Simulation summary

C8H12 (C2/c), pressure: 6 GPa
functional: r²SCAN+D3(BJ)
cell volume per atom: 6.3 Å3/atom
measured: C8H12 (C2/c) at ambient pressure: volume = 7.89 Å³/atom (133 K, diffraction)

Ti2Zr2CN3 (R-3m)
functional: r2SCAN
cell volume per atom: 11.1 Å3/atom